* CuY3SiS7 (space group #173), antimony replacing sulfur (site 2 of 3), 1/14 substitution: DD-r²SCANH calculated widest gap near the Fermi level 1.232 eV, calculated gap between filled and empty levels 0.931 eV, net spin moment of the cell 1 μB, largest spin moment on one atom 0.237 μB
* Y2Se2Te (space group #71), phosphorus replacing tellurium, 1/7 substitution: evGW0@r²SCAN (remark: doubtful) calculated widest gap near the Fermi level 1.399 eV
* 3R-AlCuO2, thallium replacing aluminum, 1/16 substitution: HISS calculated widest gap near the Fermi level 3.882 eV, calculated gap between filled and empty levels 3.882 eV
* cadmium zinc telluride (Cd3ZnTe4) (space group #6), mercury replacing cadmium (site 1 of 3), 1/12 substitution: r²SCAN calculated widest gap near the Fermi level 1.124 eV, calculated gap between filled and empty levels 1.124 eV
* scheelite-type ScVO4 (space group I41/a), Li substituting for V, 1 in 10: r²SCANh calculated widest gap near the Fermi level 2.567 eV, calculated gap between filled and empty levels 2.567 eV, net spin moment of the cell 4 μB, largest spin moment on one atom 0.787 μB; vs experimental value: undoped ScVO4 (I41/amd): optical gap = 3.49 eV (77 K, lowest band of the luminescence excitation spectrum)
* TiAl4GeO10 (space group #38), neutral aluminum vacancy (site 2 of 2), periodic cell with 48 atoms: DD-r²SCANH calculated widest gap near the Fermi level 3.872 eV, calculated gap between filled and empty levels 3.872 eV, net spin moment of the cell 3 μB, largest spin moment on one atom 0.798 μB
* francium silver antimonide (Fr5AgSb2) (space group #166), tin replacing antimony, 1/8 substitution: HSE06 (remark: doubtful) calculated widest gap near the Fermi level 0.376 eV, calculated gap between filled and empty levels 0.376 eV
* MgC2 (space group P42/mnm): HSEsol calculated widest gap near the Fermi level 3.613 eV, calculated gap between filled and empty levels 3.613 eV